Simulation summary

ScAgV2O7 (C2), Mo_V defect, on 1 of 6 sublattice sites | HSE | calculated width of the largest electronic gap close to EF: 1.896 eV | calculated ε(lowest unoccupied) − ε(highest occupied): 1.556 eV | net spin magnetisation per cell: 1 μ_B | maximum site-projected spin moment: 0.489 μ_B
Zn2SnSe4 (I-42m), Sb_Sn defect, on 1 of 5 sublattice sites | HSE | calculated width of the largest electronic gap close to EF: 0.859 eV | calculated ε(lowest unoccupied) − ε(highest occupied): 0.598 eV | net spin magnetisation per cell: 1 μ_B | maximum site-projected spin moment: 0.146 μ_B
LiVF6 (C2/m), neutral Vac_F defect (site 1 of 2), simulation box of 32 atoms | PBEsol+U (remark: doubtful: the cell isn't fully relaxed) | calculated width of the largest electronic gap close to EF: 1.929 eV | calculated ε(lowest unoccupied) − ε(highest occupied): 0.670 eV
potassium dichromate(VI) (C2/c), neutral V_O defect (site 4 of 4), simulation box of 44 atoms | GGA-PBEsol (remark: doubtful: the cell isn't fully relaxed) | calculated width of the largest electronic gap close to EF: 1.169 eV | calculated ε(lowest unoccupied) − ε(highest occupied): 0.578 eV
Li2VGeO5 (P4/nmm) | r²SCAN | calculated width of the largest electronic gap close to EF: 1.739 eV | calculated ε(lowest unoccupied) − ε(highest occupied): 1.218 eV
orthorhombic dibarium silicate, Bi_Si defect, on 1 of 4 sublattice sites | HSE | calculated width of the largest electronic gap close to EF: 2.176 eV | calculated ε(lowest unoccupied) − ε(highest occupied): 1.800 eV | net spin magnetisation per cell: 1 μ_B | maximum site-projected spin moment: 0.331 μ_B
ordered In0.2Ga0.8P0.4As0.6 (I-4m2), Al_Ga defect (next to 4 As), on 1 of 20 sublattice sites | BEEF-vdW | calculated width of the largest electronic gap close to EF: 0.711 eV | calculated ε(lowest unoccupied) − ε(highest occupied): 0.711 eV
LuAgTe2 (P-3m1), Se substituting for Te, 1 in 18 | HSE | calculated width of the largest electronic gap close to EF: 1.311 eV | calculated ε(lowest unoccupied) − ε(highest occupied): 1.311 eV
cadmium(II) oxalate (P21/c), Si_C defect, dopant: Si, 8.33% | GW (G0W0@r²SCAN) (remark: doubtful: differences from other cells or methods may come from unequal k-meshes, smearings or other settings) | calculated width of the largest electronic gap close to EF: 5.421 eV | calculated ε(lowest unoccupied) − ε(highest occupied): 5.421 eV
SnGe2STe2 (Pm), In_Sn defect (next to 3 S and 3 Te), on 1 of 4 sublattice sites | optB88-vdW | calculated width of the largest electronic gap close to EF: 0.685 eV | calculated ε(lowest unoccupied) − ε(highest occupied): 0.000 eV
LiTlPb2O6 (R3) | r²SCAN | calculated width of the largest electronic gap close to EF: 0.473 eV | calculated ε(lowest unoccupied) − ε(highest occupied): 0.473 eV
ordered InP0.6As0.2Sb0.2 (Cm) | HISS | calculated width of the largest electronic gap close to EF: 0.906 eV | calculated ε(lowest unoccupied) − ε(highest occupied): 0.906 eV
monoclinic zinc molybdenum oxide | DD-r²SCANH | calculated width of the largest electronic gap close to EF: 4.274 eV | calculated ε(lowest unoccupied) − ε(highest occupied): 4.274 eV; vs experiment: optical gap 3.17 eV (at an unstated temperature, by optical absorption, on a powder of microcrystals)
Ba2ThCu2S5 (C2/m) | HSE | calculated width of the largest electronic gap close to EF: 1.869 eV | calculated ε(lowest unoccupied) − ε(highest occupied): 1.869 eV; vs experiment: band gap 1.86 eV (single crystal, single-crystal optical measurement)
rock-salt SnTe (Fm-3m), Mg substituting for Sn, 1 in 16 | HSE | calculated width of the largest electronic gap close to EF: 0.229 eV | calculated ε(lowest unoccupied) − ε(highest occupied): 0.229 eV; vs experiment: undoped SnTe (NaCl type, Fm-3m): band gap 0.18 eV (300 K)
MgZn5O6 (P-4m2) | DD-RSH-CAM | calculated width of the largest electronic gap close to EF: 4.322 eV | calculated ε(lowest unoccupied) − ε(highest occupied): 4.322 eV
stannite Cu2HgSnSe4 (I-42m), Bi_Sn defect, on 1 of 5 sublattice sites | HSE | calculated width of the largest electronic gap close to EF: 0.615 eV | calculated ε(lowest unoccupied) − ε(highest occupied): 0.000 eV; vs experiment: undoped Cu2HgSnSe4 (tetragonal, I-42m): band gap 0.17 eV
strontium pyrotantalate (Cmcm), H_O defect (site 4 of 5), on 1 of 28 sublattice sites | r²SCAN | calculated width of the largest electronic gap close to EF: 3.425 eV | calculated ε(lowest unoccupied) − ε(highest occupied): 0.000 eV; vs experiment: undoped Sr2Ta2O7 (Cmcm): band gap 4.5 eV
A-site-ordered perovskite CaCu3Mn4O12, Re_Mn defect, on 1 of 8 sublattice sites | HSE (remark: doubtful) | calculated width of the largest electronic gap close to EF: 0.280 eV | calculated ε(lowest unoccupied) − ε(highest occupied): 0.000 eV | net spin magnetisation per cell: 18 μ_B | maximum site-projected spin moment: 3.188 μ_B
ordered WS1.5Se0.5 (Imm2), neutral O_i defect, simulation box of 24 atoms | HSE06+D3(BJ) | calculated width of the largest electronic gap close to EF: 0.955 eV | calculated ε(lowest unoccupied) − ε(highest occupied): 0.955 eV
Al8N7P (Cm), Si substituting for N (site 1 of 7), 1 in 14 | mBJ | calculated width of the largest electronic gap close to EF: 0.804 eV | calculated ε(lowest unoccupied) − ε(highest occupied): 0.804 eV
WO3 (P-421m) | TASK | calculated width of the largest electronic gap close to EF: 2.051 eV | calculated ε(lowest unoccupied) − ε(highest occupied): 2.051 eV; vs experiment: WO3 (phase not stated): band gap 2.7 eV (indirect, approximate)
RbAsO2 (Pbcm) | PBE0 | calculated width of the largest electronic gap close to EF: 5.901 eV | calculated ε(lowest unoccupied) − ε(highest occupied): 5.901 eV
Cd3Zn3S2Se4 (Pm), P substituting for S (next to 2 Cd and 2 Zn), 1 in 4 | HSE | calculated width of the largest electronic gap close to EF: 1.621 eV | calculated ε(lowest unoccupied) − ε(highest occupied): 0.000 eV
Sb4Te3 (R-3m), Cr_Sb defect (3-fold site), on 1 of 16 sublattice sites | PBE0 (remark: doubtful) | calculated width of the largest electronic gap close to EF: 0.482 eV | calculated ε(lowest unoccupied) − ε(highest occupied): 0.482 eV
galena (lead sulphide) | r²SCAN | calculated width of the largest electronic gap close to EF: 0.703 eV | calculated ε(lowest unoccupied) − ε(highest occupied): 0.703 eV; vs experiment: band gap 0.41 eV (powder, diffuse reflectance)
rhombohedral KNbO3 (R3m) | HSE | calculated width of the largest electronic gap close to EF: 3.529 eV | calculated ε(lowest unoccupied) − ε(highest occupied): 3.529 eV
ordered InP0.25As0.5Sb0.25 (P-4m2) | HSE | calculated width of the largest electronic gap close to EF: 0.352 eV | calculated ε(lowest unoccupied) − ε(highest occupied): 0.352 eV
ScGa3Al3N7 (Cm), Zn_Al defect (site 2 of 3), on 1 of 9 sublattice sites | DFT-LDA | calculated width of the largest electronic gap close to EF: 2.570 eV | calculated ε(lowest unoccupied) − ε(highest occupied): 0.000 eV
KNaEuNbO5 (P4/nmm), Ru_Nb defect, on 1 of 4 sublattice sites | HSE (remark: doubtful: a missing or small moment may come from starting with too little spin, or none) | calculated width of the largest electronic gap close to EF: 1.403 eV | calculated ε(lowest unoccupied) − ε(highest occupied): 0.466 eV | net spin magnetisation per cell: 25 μ_B
Li4CaSb2 (R-3m), Mn_Li defect (11-fold site), on 1 of 28 sublattice sites | SCAN (remark: doubtful: the moment doesn't fit the electron count, so bands are partly filled on this k-mesh) | calculated width of the largest electronic gap close to EF: 0.787 eV | calculated ε(lowest unoccupied) − ε(highest occupied): 0.000 eV
Ba4N2FBr (R-3m), S substituting for N, 1 in 8 | GGA-PBEsol | calculated width of the largest electronic gap close to EF: 0.684 eV | calculated ε(lowest unoccupied) − ε(highest occupied): 0.000 eV